Computed values

PET-MAD-S 1.6 (machine-learned potential) predicts that monoclinic Al7P6As (#8) has a lowest zone-center optical phonon frequency (negative if imaginary) of 91.94 cm⁻¹.

WC gives monoclinic Mo3Ti4N7 (molybdenum titanium nitride) (#12) (on the lattice of Zr3Ti4N7) a DOS within ~0.4 eV of EF of 0.448 states/eV per atom.

PBE gives rhombohedral YAgF4 (yttrium silver fluoride) (#166) a V/N of 15 A^3/atom.

PBEsol predicts that rhombohedral AuBiTeSe (#160) has a DOS within ~0.2 eV of EF of 0.324 states/eV per atom and an average Fermi velocity of 7.706 10⁵ m/s.

PBEsol predicts that orthorhombic CsCuO2 (cesium copper oxide) (#63) (+1.5% biaxial strain in the (001) plane) has a maximum first-shell O–neighbour separation r_max of 1.827 Å and a perpendicular strain ε⊥ along the (001) normal of -0.342 %.

PBEsol gives tetragonal La2ScAlO6 (lanthanum scandium aluminum oxide) (#123) (remark: doubtful) a harmonic mean of the directional hole effective masses of 0.915 mₑ.

PBE predicts that monoclinic NbW6 intermetallic (#12) has a DOS within ~0.2 eV of EF of 0.381 states/eV per atom.

Tersoff (force field) gives rhombohedral ordered Si0.5Ge0.5 (#166) (+1% biaxial strain in the (10-10) plane) a lowest zone-center optical phonon frequency (negative if imaginary) of 142.9 cm⁻¹.

PBE0@PBE predicts that rhombohedral CsBiO2 (cesium bismuth oxide) (#166) has a calculated Eg of 2.4 eV.

PBEsol predicts that BiVTe4 (P2/m) has a magnetization M of 0.1 μB per atom.

Measurements on Rh2S3 (Pbcn) at ambient pressure find a band gap of 0.8 eV (300 K, thermal activation). PW91 predicts that rhombohedral rhodium(III) sulfide (#167) (at 3 GPa) has a calculated smallest direct gap of 0.640 eV.

MACE-MPA-0 (machine-learned potential) predicts that tetragonal trimanganese tetraoxide (#141) (-2.25% uniaxial strain along [001], other dimensions held) (remark: not the ground state) has a strain energy Es of 2.825 meV/atom and a uniaxial stress (tension positive) of -3.443 GPa.

PBEsol gives tetragonal SrPbRu2O6 (strontium lead ruthenium oxide) (#121) (-1% biaxial strain in the (110) plane) a lattice parameter along the a axis of 5.496 Å, a lattice constant c of 7.854 Å, a ρ of 8.301 g/cm3, an average nearest-neighbour interatomic distance of 2.076 Å, a shortest O–neighbor distance in the first coordination shell of 1.963 Å and a maximum first-shell O–neighbour separation r_max of 1.999 Å.

rev-vdW-DF2 gives tetragonal GeZrO3 (#87) a V/N of 16 A^3/atom.

In the lab, unstrained CaTiO3 (I4/mcm) shows a volume of 11.76 Å³/atom (298 K, diffraction). r2SCAN predicts that tetragonal calcium titanate perovskite (-2.4% biaxial strain in the (001) plane) has a V/N of 11 A^3/atom.

LDA (VWN) gives FePt2Ni9 (P4/mmm) (+1% biaxial strain in the (110) plane) a magnetization M of 0.7 μB per atom.

PBEsol predicts that tetragonal LuIn2Ge (lutetium indium germanide) (#123) has a ΔHf of -0.4 eV per atom.

In the lab, unstrained Ag2O (Pn-3m) shows a highest zone-centre phonon of 540 cm⁻¹ (powder, 300 K, far-infrared absorption). r2SCAN predicts that anti-CdI2-type silver(I) oxide (+4.5% biaxial strain in the (0001) plane, other dimensions held) (remark: without LO-TO splitting) has a maximum zone-center phonon frequency (no LO-TO splitting) of 264 cm⁻¹.

MACE-MPA-0 (machine-learned potential) predicts that HfTi3O8 (Cm) (+1.2% biaxial strain in the (001) plane) (remark: doubtful) has a strain energy Es of 2.646 meV/atom and an average in-plane stress (tensile positive) of 2.670 GPa.

PBEsol predicts that TaMoN2 (P-3m1) has a ΔHf of -0.9 eV per atom.

LDA gives a nanosheet of tin disulfide (+0.75% biaxial strain in its plane) an electron affinity of 5.4 eV.

Experiment gives FePt (P4/mmm) an ordered moment of 2.8 μB (for Fe). PBEsol gives rhombohedral iron platinum (#166) (spins alternating (11-20) planes) a DOS within ~0.4 eV of EF of 1.435 states/eV per atom, a largest on-site spin moment of 2.666 μ_B and a ΔE relative to the FM-initialized calculation of 213.3 meV per Fe atom.

revPBE predicts that rhombohedral B2NP (#160) has a calculated Eg of 0.4 eV.

PBEsol gives orthorhombic magnesium fluoride (#74) a relative total energy (Pa-3 phase taken as zero) of 74.08 meV/atom.